| compound | space group | case | observed | functional | remark | result |
|---|---|---|---|---|---|---|
| Pt3 S3 Se7 Ti2 | P3m1, no. 156 | at 4 GPa | - | HSE06+D3(BJ) | - | average DOS within approximately ±0.4 eV of the Fermi level 0.147 states/eV per atom |
| Mn1 Se4 Si1 | C2/m, no. 12 | biaxial ε∥ = +1%, (100) plane | - | rVV10 | - | d_max from Se to its first coordination shell 2.520 Å; strain component in the direction normal to (100) -1.319 % |
| Y2AsSb | P3m1 | at 3 GPa | - | SOGGA | - | average DOS within approximately ±0.2 eV of the Fermi level 0.195 states/eV per atom |
| Nb3W5 | Im-3m | - | - | r2SCAN+SOC | - | average DOS within approximately ±0.2 eV of the Fermi level 0.451 states/eV per atom |
| C1 Ga1 Mn1 Zr1 | P6̄m2, no. 187 | - | - | DFT-PBEsol | - | density 7.003 g/cm3; average distance from each atom to its closest neighbor 2.249 Å; lattice parameter a 3.114 Å; cell length c 12.87 Å; mean bond length between the Zr site and its 3 nearest neighbours 2.261 Å |
| α-CO | - | - | - | optPBE-vdW | - | V/N 21.0 A^3/atom |
| Al1 K1 O4 Si1 | I4̄, no. 82 | biaxial ε∥ = -1%, (001) plane | unstrained Al1 K1 O4 Si1 (kaliophilite): refractive index = 1.532 (at 589 nm, single tabulated index) | HSE06+BSE | - | exciton binding energy (lowest direct state) 1.112 eV; optical reflectivity at a wavelength of 589 nm 5.357 %; n(589 nm) 1.602 |
| Co1 Nb1 Ni4 | F4̄3m, no. 216 | - | - | PET-OMat-S (machine-learned potential) | - | GH 101.7 GPa; VRH Young's modulus 262.6 GPa; single-crystal elastic constant C11 327.5 GPa; single-crystal elastic constant C12 151.1 GPa; single-crystal elastic constant C44 111.8 GPa; Hill-averaged Poisson ratio 0.291 |
| Bi1 F7 Pb1 | P1̄, no. 2 | - | - | DFT (LDA) | - | reciprocal of the direction-averaged inverse hole effective mass 2.372 m_0 |
| K2Cu | P6/mmm | - | - | MACE-MPA-0 (machine-learned potential) | - | V/N 38.7 A^3/atom |
| Ge1 Ni2 Si1 Ti2 | P2₁/m, no. 11 | at 12 GPa | - | DFT-r2SCAN | doubtful: the average over energy may be far from the value at the Fermi level itself, and can even change the other way | average DOS within approximately ±0.4 eV of the Fermi level 0.434 states/eV per atom |
| Co1 Pt1 Ti4 | P4/mmm, no. 123 | - | - | DFT-PBEsol | - | single-crystal elastic constant C13 139.7 GPa; single-crystal elastic constant C33 207.7 GPa; single-crystal elastic constant C44 85.33 GPa; highest spin moment of any atom 0.511 Bohr magnetons; Hill-averaged Poisson ratio 0.326; vL (polycrystal) 5.494 km/s |
| Ge1 P2 Zn1 | Fdd2, no. 43 | - | - | AM05 | - | median energy of optical transitions 3.943 eV |
| dry ice (CO₂) | - | at 3 GPa | - | HSE06+D3 | - | calculated band gap 8.86 eV |
| Pt1 Sn4 | Ccce, no. 68 | - | volume = 23.39 Å³/atom (diffraction) | LAK | - | V/N 25.6 A^3/atom |
| Ru1 Sb4 | C222₁, no. 20 | - | - | DFT-PBEsol | - | Debye temperature (elastic) 286.1 K |